{"compound": "AuBiNCl", "space_group": "R3m", "method": "MACE-MPA-0 (machine-learned potential)", "remark": "doubtful: it includes the strain energy of another functional's geometry", "E_f [eV per atom]": 0.4}
{"compound": "PtInSn", "space_group": "I-4m2", "method": "DFT-PBEsol", "V/N [Å³ per atom]": 22}
{"compound": "manganese metastannate (MnSnO3)", "space_group": "R3c", "method": "DFT (LDA)", "remark": "not the ground state", "maximum atom-resolved spin moment [μ_B]": 3.949}
{"compound": "Sr2HfMnO6", "space_group": "P4/mmm", "system": "+2.4% biaxial strain in the (001) plane", "method": "PET-OMat-S (machine-learned potential)", "remark": "not the ground state", "strain energy per atom [meV atom⁻¹]": 14.41, "mean in-plane stress σ∥ (positive = tensile) [GPa]": 6.995}
{"compound": "monoclinic indium monoselenide", "method": "DFT (LDA)", "incompressibility [GPa]": 46, "experiment": "bulk modulus 44 GPa (equation-of-state fit)"}
{"compound": "ordered Hf0.5Ti0.5SSe", "system": "sheet, uniaxial strain of +1% parallel to the shortest primitive vector", "method": "DFT-PBEsol", "strain energy per atom [meV atom⁻¹]": 0.620, "σ2D (uniaxial, tensile positive) [N/m]": 0.676}
{"compound": "CsKH6GeO6", "space_group": "R3", "method": "SevenNet-0 (machine-learned potential)", "wavenumber of the lowest-lying optical phonon at the Brillouin zone centre (negative if imaginary) [1/cm]": 69.83}
{"compound": "AuInCo4Se8", "space_group": "F-43m", "method": "MACE-MPA-0 (machine-learned potential)", "V/N [Å³ per atom]": 20}
{"compound": "W2MoSi6", "space_group": "C222", "system": "(010) biaxial strain, ε = -0.5%", "method": "PET-MAD-S 1.6 (machine-learned potential)", "strain energy per atom [meV atom⁻¹]": 1.040, "mean in-plane stress σ∥ (positive = tensile) [GPa]": -2.447}
{"compound": "CuInSi2O6", "space_group": "C2/c", "method": "DFT-PBE", "conduction-band effective mass [m₀]": 0.79}
{"compound": "ordered Hf0.25Ti0.75O2", "space_group": "C222", "system": "uniaxially strained by +2.25% along [100]", "method": "DFT-HSE06", "calculated bandgap [eV]": 3.7}
{"compound": "MgZn2O3", "space_group": "P3m1", "method": "DFT-PBE", "V/N [Å³ per atom]": 12}
{"compound": "SnPI", "space_group": "Cm", "method": "PBE+D3", "conduction-band effective mass [m₀]": 0.23}
{"compound": "ordered In0.5Ga0.5S0.25Se0.75", "space_group": "P3m1", "method": "HSE06@PBE", "calculated minimum vertical band gap [eV]": 1.266}
{"compound": "TaTiRu2", "space_group": "P4/mmm", "system": "(100) biaxial strain, ε = -1.5%", "method": "DFT (LDA)", "V/N [Å³ per atom]": 14}
{"compound": "ScGe2TaO6", "space_group": "P4/mmm", "method": "DFT-PBE", "remark": "doubtful: it includes the strain energy of another functional's geometry", "E_f [eV per atom]": -2.0}
{"compound": "Ba2BiTaO6", "space_group": "I4/m", "system": "ε = +2.4% along [001], all other strain components zero", "method": "PET-OMAD-S (machine-learned potential)", "remark": "without LO-TO splitting", "ω_max(Γ) [1/cm]": 727}
{"compound": "tiemannite (mercuric selenide)", "system": "(111) biaxial strain, ε = -1.2%", "method": "DFT-r2SCAN", "wavenumber of the lowest-lying optical phonon at the Brillouin zone centre (negative if imaginary) [1/cm]": 118.8}
{"compound": "ordered Si0.875Ge0.125", "space_group": "Cm", "method": "DFT-PBEsol", "V/N [Å³ per atom]": 20}
{"compound": "SrPbHf2O6", "space_group": "Amm2", "method": "DFT-PBEsol", "V/N [Å³ per atom]": 14}
{"compound": "ordered W0.5Mo0.5SSe", "space_group": "Pm", "method": "rev-vdW-DF2", "remark": "doubtful", "conduction-band effective mass [m₀]": 0.57}
{"compound": "ordered Zr0.5Ti0.5GeSi", "space_group": "F222", "system": "(001) biaxial strain, ε = +0.75%", "method": "DFT-PBEsol", "V/N [Å³ per atom]": 16}
{"compound": "GaSb", "space_group": "I-4m2", "method": "r²SCAN+D3(BJ)", "calculated bandgap [eV]": 0.0, "experiment": "GaSb (zinc blende, F-43m): band gap 0.81 eV (0 K, temperature-dependent photoluminescence)"}
{"compound": "Au2BiAsO8", "space_group": "C2", "system": "uniaxially strained by +1% along [100]", "method": "PW91", "hole effective mass (harmonic mean over directions) [m₀]": 4.515}